First-principles data

When NiAl (Pm-3m) is measured, the volume is 11.96 Å³/atom (diffraction). Calculations on NiAl (R-3m) with DFT-LDA yield a cell volume per atom of 11.9 Å3/atom.
With rev-vdW-DF2, we obtain for germanium difluoride (P2<sub>1</sub>2<sub>1</sub>2<sub>1</sub>) a relative energy vs. the Pnma polymorph of -12.87 meV atom⁻¹.
With PBE+D3(BJ), we obtain for Ag<sub>3</sub>In<sub>4</sub> (I4/mmm) (remark: doubtful: it includes the strain energy of another functional's geometry) a formation enthalpy of 0.03 eV per atom.
Calculations on In<sub>5</sub>P<sub>3</sub>Bi<sub>2</sub> (I-4m2) with SevenNet-0 (machine-learned potential) (remark: doubtful: it relaxed to a cell whose proportions differ from the given one's by over 8%) yield an elastic constant C<sub>44</sub> of 12.77 GPa, a ν<sub>VRH</sub> of 0.369, a speed of sound (longitudinal, polycrystalline) of 3.154 km/s, an aggregate shear-wave velocity V<sub>S</sub> of 1.436 km/s and a Debye temperature from elastic wave velocities of 152.5 K.
With GGA-PBEsol, we obtain for MgCd<sub>2</sub>Zn<sub>5</sub>Te<sub>8</sub> (P3m1) a hole conductivity effective mass (directional harmonic mean) of 0.248 mₑ.
With PBE+U, we obtain for CaVSi<sub>2</sub>O<sub>7</sub> (Cmcm) an a of 5.345 angstrom, a b of 14.39 angstrom and a unit-cell edge length c of 7.048 angstrom.
In the lab, ReB2 (P63/mmc) shows a volume of 9.08 Å³/atom (diffraction). With PET-OMat-S (machine-learned potential), we obtain for hexagonal rhenium diboride (P6<sub>3</sub>/mmc) a cell volume per atom of 9.2 Å3/atom.
With HSE06@PBE, we obtain for a sheet of ordered W<sub>0.5</sub>Mo<sub>0.5</sub>S<sub>2</sub> (+0.5% in-plane biaxial strain) an IP of 6.02 eV.
With PET-MAD-S 1.6 (machine-learned potential), we obtain for HfZrTa<sub>2</sub>S<sub>8</sub> (P422) a formation enthalpy of -1.17 eV per atom.
Calculations on ZrSSe (P3m1) with DFT-LDA yield a G<sub>VRH</sub> of 27.73 GPa, a modulus of elasticity (Hill average) of 67.43 GPa, an elastic constant C<sub>11</sub> of 129.7 GPa, an elastic constant C<sub>12</sub> of 26.89 GPa and an elastic constant C<sub>13</sub> of 9.22 GPa.
With GGA-PBE, we obtain for Sr<sub>2</sub>TiRuO<sub>6</sub> (I4/m) (at the lattice parameters of Sr<sub>2</sub>ZrRuO<sub>6</sub>) a calculated electronic band gap of 0.00 eV.
With rev-vdW-DF2, we obtain for GaB<sub>5</sub>N<sub>3</sub>P<sub>3</sub> (P3m1) (4.5 GPa) an electronic DOS in a window of about ±0.4 eV centered on the Fermi energy of 0.102 states/eV per atom.
With GGA-PBE, we obtain for α-TeVO<sub>4</sub> (remark: doubtful) a hole conductivity effective mass (directional harmonic mean) of 3.442 mₑ.
With DFT-LDA, we obtain for LiMg<sub>2</sub>Sn (Cm) (strained +1.5% in shear between [100] and [010]) a mean nearest-neighbor separation of 2.952 angstrom, a shortest bond length from Mg to its first coordination sphere of 3.007 angstrom and a maximum distance from Mg to its first-shell neighbors of 3.330 angstrom.
With AM05, we obtain for L12 Pt<sub>3</sub>Zn (Pm-3m) (+3% uniaxial strain parallel to [001]) an electronic DOS in a window of about ±0.2 eV centered on the Fermi energy of 0.902 states/eV per atom.
With GGA-PBEsol, we obtain for MgCu<sub>2</sub> Laves phase ((111) biaxial strain, ε<sub>∥</sub> = -2.25%, ε<sub>⊥</sub> = 0) a mean nearest-neighbor separation of 2.544 angstrom, a shortest bond length from Cu to its first coordination sphere of 2.399 angstrom and a maximum distance from Cu to its first-shell neighbors of 2.436 angstrom.
With PET-OMat-S (machine-learned potential), we obtain for NaRbNbSe<sub>2</sub> (P3m1) a cell volume per atom of 28.6 Å3/atom.
Calculations on MgCdZn<sub>2</sub>O<sub>4</sub> (Pmm2) with RPBE yield a m<sub>e</sub>* of 0.19 mₑ.
With rev-vdW-DF2, we obtain for ordered Sn<sub>0.5</sub>Ge<sub>0.5</sub>S (Pmc2<sub>1</sub>) (at the lattice parameters of SnGeSe<sub>2</sub>) (remark: doubtful) a hole conductivity effective mass (directional harmonic mean) of 0.756 mₑ.
Calculations on half-Heusler MgAuSn (F-43m) (+2.4% uniaxial strain along [110]) with PBE+D3+SOC yield a calculated electronic band gap of 0.00 eV.
Calculations on a sheet of Ga<sub>3</sub>Se<sub>2</sub>S with PBE+D4 yield an IP of 5.93 eV.
Calculations on BaSrCd4As4 (P-3m1) (at 2 GPa) with r²SCAN yield a cell volume per atom of 25.9 Å3/atom.
Calculations on W<sub>2</sub>PtNi (Pmmm) (+0.5% (001) biaxial strain) with GGA-PBE yield a cell volume per atom of 14.7 Å3/atom.
Calculations on NiFeF<sub>5</sub> (C2/c) with PBE+U yield a max. atomic spin moment m<sub>s</sub> of 4.430 μB.